1. Mg2AsP7 (space group P1), biaxially strained by +2% in the (001) plane: PBEsol atomic volume 20.3 Å³/atom
2. YScAl2N4 (space group P2/m), +3.6% biaxial strain in the (001) plane: mBEEF atomic volume 11.2 Å³/atom
3. ScSn (space group Cmcm): LAK atomic volume 24.6 Å³/atom
4. HfZrGe2O8 (space group Cm), at 5 GPa: HSE06 atomic volume 11.9 Å³/atom
5. Ga3AlN4 (space group P3m1), biaxially strained by +1.2% in the (0001) plane: GFN1-xTB (tight binding) atomic volume 13.0 Å³/atom
6. Ni2CuZn (space group C2/m): PET-OMat-S (machine-learned potential) atomic volume 11.6 Å³/atom
7. TiAu2 (space group P2/m): PBEsol atomic volume 16.7 Å³/atom; vs expt.: TiAu2 (I4/mmm): volume 16.74 Å³/atom (diffraction)
8. Na3InI3Cl3 (space group P1): r2SCAN atomic volume 31.4 Å³/atom
9. Rb2ZrClI3Br2 (space group Cm), +1% strain applied along the [001] axis: vdW-DF3-opt2 atomic volume 36.9 Å³/atom
10. Cs2MgSnCl6 (space group Fm-3m): HSE06 atomic volume 30.5 Å³/atom
11. MoAlSb (space group I4mm): vdW-DF atomic volume 18.3 Å³/atom
12. ScMgAl (space group Imma): HSE06 atomic volume 20.4 Å³/atom
13. CdNiC2O6 (space group R-3), biaxially strained by -2% in the (0001) plane: SevenNet-0 (machine-learned potential) atomic volume 10.4 Å³/atom
14. MgTlInSnS4 (space group I222): r2SCAN+rVV10 atomic volume 24.7 Å³/atom
15. Sr2OIBr (space group Ima2), biaxially strained by +1.5% in the (100) plane: r2SCANh atomic volume 30.8 Å³/atom
16. 2H-VTe2 (space group P63/mmc): rVV10 atomic volume 26.6 Å³/atom; vs expt.: VTe2 (C2/m): volume 24.47 Å³/atom (diffraction)
17. MoPt (space group Pmma), biaxially strained by -0.8% in the (010) plane: MS-PBEl atomic volume 14.8 Å³/atom
18. NaGaSi (space group P6_3/mmc): HSE06 atomic volume 22.9 Å³/atom
19. ZnPbF6 (space group R-3), +3% strain applied along the [1-100] axis: r2SCAN atomic volume 14.1 Å³/atom; vs expt.: unstrained ZnPbF6 (R-3): volume 13.86 Å³/atom (diffraction)
20. BaMgCu (space group P4/nmm): r2SCAN atomic volume 30.4 Å³/atom
21. HfZr3Pt2 (space group P4mm): r2SCAN+SOC atomic volume 19.7 Å³/atom
22. Cr10MnCu (space group C2/m): r2SCAN (remark: doubtful) atomic volume 13.2 Å³/atom
23. Ta5Ru (space group C2/m), +3% strain applied along the [010] axis: HSE06 atomic volume 17.3 Å³/atom
24. MgZn2O3 (space group Imm2): r2SCAN+D3(BJ)-ATM atomic volume 11.7 Å³/atom
25. Ga2Te2S3 (space group C2/m): SevenNet-0+D3(BJ) (machine-learned potential) atomic volume 25.7 Å³/atom
26. RbScGeBr6 (space group P312): PBEsol atomic volume 35.7 Å³/atom
27. BaRh3B2 (space group P6/mmm), biaxially strained by -2% in the (0001) plane: r2SCAN atomic volume 13.7 Å³/atom
28. GaB2 (space group P6/mmm): rVV10 atomic volume 9.8 Å³/atom
29. CaZrP2 (space group R-3m): LDA atomic volume 19.9 Å³/atom
30. TiPtPd2 (space group P4/mmm): PET-OMAD-S (machine-learned potential) atomic volume 14.6 Å³/atom
31. CsIO3 (space group R3m): PET-OMAD-S (machine-learned potential) atomic volume 19.5 Å³/atom; vs expt.: volume 20.37 Å³/atom (296 K, diffraction)
32. Ga2NAs (space group P-4m2): PBEsol atomic volume 16.4 Å³/atom